Simulation summary

When GeSb2S2Te2 in R3m is calculated with DFT-LDA, the calculated smallest direct gap is 0.637 eV. When the (110) surface of ordered NaBr0.5Cl0.5 in P4/mmm (8.7-Å-thick slab) is calculated with PBE0@PBE, the calculated smallest direct gap is 6.618 eV. Experiment gives bulk Sc2O3 (Ia-3) a band gap of 6.0 eV (approximate). When the (100) surface of Sc2O3 in C2/m (22.5-Å-thick slab) is calculated with r2SCAN meta-GGA, the calculated smallest direct gap is 4.311 eV. We ran DFT-LDA on a sheet of Bi2SSe2 in R-3m (2 layers) and found that its calculated smallest direct gap is 0.475 eV. In the lab, bulk SiC (cubic, F-43m) shows a smallest direct gap of 6.0 eV (300 K). We ran BLYP on the (10-10) surface of 4H-SiC in P63mc (5.3 Å film with H-terminated surfaces) and found that its calculated smallest direct gap is 3.427 eV. We ran DFT-LDA on the (100) surface of Li2LuCl5 in I4/m (8.1-Å-thick slab) and found that its calculated smallest direct gap is 3.478 eV. When AlTaO4 in C2/m is calculated with DFT-LDA, the calculated smallest direct gap is 4.298 eV. In the lab, YVO4 (I41/amd) shows an optical gap of 3.78 eV (at an unstated temperature, by optical absorption, on a single crystal). We ran HSE06 hybrid DFT on YVO4 in I41/amd and found that its calculated smallest direct gap is 4.464 eV.